DFT results

| formula | space group | case | theory | result | expt. |
|---|---|---|---|---|---|
| tetragonal SnZnS | I4$_{1}$md | - | r²SCAN+rVV10 | mean atomic volume 25.1 A^3/atom | - |
| Al2GeS | I-42d | - | r2SCAN | formation enthalpy -0.51 eV atom⁻¹ | - |
| orthorhombic ZrB | Cmcm | - | r2SCAN | mean atomic volume 13.5 A^3/atom | - |
| monoclinic V$_{2}$Nb$_{3}$Te$_{4}$ | Cm | - | r2SCAN | bulk elastic modulus 51 GPa | - |
| monoclinic BiAsS$_{3}$ | P2$_{1}$/c | - | r²SCAN+rVV10 | mean atomic volume 23.9 A^3/atom | - |
| K2O | Fd-3m | - | DD-RSH-CAM | computed band-gap energy 2.31 eV | - |
| Y2ZrN2S2 | P2/m | - | r²SCAN+rVV10 | net spin moment 0.00 μB per atom | - |
| tetragonal Co$_{5}$Y$_{3}$Ca$_{2}$C$_{5}$ | P4$_{2}$ | double counting: fixed, bands: r2scan, kelvin: 600 | r²SCAN+DMFT at 600 K with a fixed double counting | percentage of magnetic-ion-derived states at the poorer edge of the DMFT gap E$_{g}$, reported as 0 if E$_{g}$ is zero or set by a wide band 0.00 % | - |
| GaMo3O6 | Ia-3 | - | r²SCAN+U | bulk elastic modulus 185 GPa | - |
| orthorhombic NiScC$_{2}$ | Amm2 | - | derived from VASP (r²SCAN) and from the RPA on formation and cohesion (on r²SCAN's orbitals) | absolute difference between the RPA and DFT formation energies 0.05 eV atom⁻¹ | - |
| orthorhombic Be$_{5}$ZnN$_{4}$ | Pmmn | - | r2SCAN | formation enthalpy -0.81 eV atom⁻¹ | - |
| As2O3 | Pna21 | - | HSE06+D3 | computed smallest valence-to-conduction band separation at the same k-point 5.32 eV; density ρ 4.13 g/cm3; decomposition energy (negative if stable) 11 meV/atom | As2O3 (arsenolite, Fd-3m): density = 3.8 g/cm³; As2O3 (monoclinic, P21/c): band gap = 4.0 eV |
| orthorhombic Cr$_{6}$B | Pmmm | - | r2SCAN | net spin moment 0.08 μB per atom | - |
| monoclinic TeO$_{3}$ | C2 | - | DD-r²SCANH with spin-orbit coupling | computed band-gap energy 1.75 eV | TeO3 (VF3-type rhombohedral (phase I, beta-TeO3), R-3c): band gap = 3.25 eV (powder) |
| monoclinic CoSi(100) slab | P2$_{1}$/c | no spin | r2SCAN | γ$_{surf}$ 1.96 J/m2 | - |
| Mg2NbN3 | Cmc21 | (010) surface | r2SCAN | γ$_{surf}$ 1.70 J/m2 | - |
| rhombohedral Ir$_{24}$Ho$_{8}$B$_{5}$ | R$\bar{3}$m | - | r2SCAN | shear modulus 126.9 GPa; modulus of elasticity 325 GPa | - |
| T2-Al$_{2}$MgC$_{2}$ | P$\bar{3}$m1 | - | HSE06 | computed smallest valence-to-conduction band separation at the same k-point 3.84 eV | - |
| rhombohedral Bi | R$\bar{3}$c | - | PBEsol | density ρ 11.12 g/cm3; decomposition energy (negative if stable) 42 meV/atom; electronic DOS g(E$_{F}$) 0.54 per eV per atom | Bi (R-3m): density = 9747 kg/m³, or 9.747 g/cm³ |
| orthorhombic CuTeCl | Ibca | - | HSE06 | computed band-gap energy 1.19 eV | CuTeCl (I41/amd): optical gap = 1.4 eV (single crystal, 298 K, spectral reflectance) |
| monoclinic Mn$_{3}$Li$_{2}$Si$_{3}$O$_{10}$ | C2/c | - | HSE06 | formation enthalpy -2.51 eV atom⁻¹ | - |
| rhombohedral Al$_{2}$FeCu$_{2}$LiO$_{6}$ | R$\bar{3}$m | - | r²SCAN+U | density ρ 4.84 g/cm3; decomposition energy (negative if stable) 32 meV/atom | - |
| tetragonal PtScGe$_{2}$As$_{5}$ | P4/nmm | - | r²SCAN+rVV10 | formation enthalpy -0.36 eV atom⁻¹ | - |
| triclinic Cu$_{2}$KCl$_{4}$F | P$\bar{1}$ | - | r²SCAN+rVV10 | density ρ 3.06 g/cm3; decomposition energy (negative if stable) 25 meV/atom; atomisation energy per atom 3.29 eV atom⁻¹ | - |
| monoclinic AgCu$_{5}$Co$_{4}$La$_{2}$ | C2/m | - | r2SCAN | mean atomic volume 15.8 A^3/atom | - |
| monoclinic Mn$_{2}$CdS$_{3}$ | Cc | - | r2SCAN | net spin moment 0.00 μB per atom | - |
| monoclinic Hf$_{31}$CrN$_{16}$ | Pm | - | r2SCAN | density ρ 13.23 g/cm3; decomposition energy (negative if stable) 43 meV/atom; atomisation energy per atom 7.09 eV atom⁻¹; electronic DOS g(E$_{F}$) 0.37 per eV per atom | - |
| FeTiB2O6 | C2/c | - | r²SCAN+U | formation enthalpy -2.52 eV atom⁻¹ | - |
| monoclinic NiZn$_{3}$O$_{4}$ | Cm | - | r²SCAN+U | formation enthalpy -1.51 eV atom⁻¹ | - |
| orthorhombic AlFe$_{2}$B$_{2}$(041) slab | Cmmm | - | r2SCAN | γ$_{surf}$ 2.25 J/m2 | - |
| monoclinic YLaSiS$_{5}$ | P2$_{1}$/c | - | r²SCAN+rVV10 | density ρ 3.94 g/cm3; decomposition energy (negative if stable) -14 meV/atom; atomisation energy per atom 5.48 eV atom⁻¹ | - |
| hexagonal SnGaNa | P6$_{3}$mc | - | r²SCAN+rVV10 | bulk elastic modulus 44 GPa | - |